DFT results

## ordered Si0.5Ge2.5N4 (Pm), ε_biax = +1.6% in the (001) plane, all other strains zero
rSCAN results
calculated smallest direct gap: 2.744 eV

## rutile TiO2 (P42/mnm), at 7.5 GPa
GW (G₀W₀@PBE) results
calculated smallest direct gap: 3.229 eV
experimental value: TiO2 (rutile, P42/mnm) at ambient pressure: smallest direct gap = 3.2 eV

## h-BN, +1% (0001) biaxial strain
HSE06@PBE results
calculated smallest direct gap: 4.726 eV
experimental value: BN (hexagonal layered, P63/mmc): smallest direct gap = 6.36 eV (film, 300 K, photocurrent excitation spectroscopy)

## HfSSe (P3m1)
LDA results
calculated smallest direct gap: 1.425 eV